[HSE06] Ta7Mo (Cmmm), -2.4% biaxial strain in the (010) plane: atomic volume = 17.4 Å³ per atom
[r2SCAN+D3(BJ)] HfSeTe (P3m1), +2% isotropic strain within the (0001) plane: E(ε) − E(0) = 7.615 meV/atom, average in-plane normal stress (+ tensile, − compressive) = 2.202 GPa
[r2SCAN] CdSn₃Se₄ (P4/mmm), strained +3% in shear between [100] and [001]: softest optical mode frequency at q = 0 (negative if unstable) = -41.73 cm-1
[SevenNet-0 (machine-learned potential)] tin(IV) oxide (Pnma): atomic volume = 12.2 Å³ per atom; vs measured: SnO2 (P42/mnm): volume 11.97 Å³/atom (diffraction)
[PBEsol] Ta₂WO₈ (Cm) (remark: doubtful): computed energy gap = 1.56 eV
[GAM] K2TlInI4 (P2/m): average ε_∞ = 3.955, n_avg (long-wavelength limit, mean over directions) = 1.989
[HSE06] NbCo₂Cu (Fm-3m), -1.5% isotropic strain within the (001) plane: softest optical mode frequency at q = 0 (negative if unstable) = 204.7 cm-1
[LDA] WSTe (R3m), pressure: 1.5 GPa: atomic volume = 19.9 Å³ per atom
[LDA] CdAlPSe (R3m): electron effective mass m* = 0.12 m0
[r2SCAN+rVV10] AgIn2AsS2 (I-4m2), at 1 GPa: atomic volume = 25.1 Å³ per atom
[SevenNet-0 (machine-learned potential)] LaAgCdSb2 (P3m1): softest optical mode frequency at q = 0 (negative if unstable) = 44.36 cm-1
[r2SCAN] PtAu₂ (C2/m): average Pt-site bond length (12 nearest neighbors) = 2.865 Å
[optB88-vdW] Mg₃MoW₂Rh₆ (Cmmm) (remark: doubtful: it includes the strain energy of another functional's geometry): formation energy = -0.36 eV atom⁻¹
[DSH] CdI2-type nickel(IV) oxide, strained +3.6% in shear between [1-100] and [0001]: computed E_g (direct) = 3.455 eV
[PBEsol] VNi₆Bi (P4/mmm): atomic volume = 12.1 Å³ per atom
[PET-OMat-S (machine-learned potential)] Y6AlGaN2 (Fm-3m): softest optical mode frequency at q = 0 (negative if unstable) = 48.83 cm-1
[r2SCAN] Rb₂HfIBr₅ (I4mm) (remark: doubtful): hole effective mass m_h* harmonically averaged over directions = 0.949 m0
[LDA] Mg₂PH (R-3m): atomic volume = 13.9 Å³ per atom
[r2SCAN] Ge₅Sb₃ (Pm-3m): atomic volume = 23.0 Å³ per atom
[r2SCAN+rVV10] AuGaSn (F-43m): atomic volume = 21.7 Å³ per atom
[WC] WRh₇ (Fm-3m): near-Fermi-level density of states (DOS, window half-width ≈ 0.2 eV) = 0.933 states/eV per atom
[PBEsol] Ta₃Mn (Cmmm), keeping the W₃Mn lattice (remark: without LO-TO splitting): highest Γ-point phonon frequency = 286 cm-1
[r2SCAN] YGaV₂O₈ (I-4) (remark: without LO-TO splitting): highest Γ-point phonon frequency = 857 cm-1
[PBEsol] CaCuIn₂ (Cmcm) (remark: without LO-TO splitting): highest Γ-point phonon frequency = 188 cm-1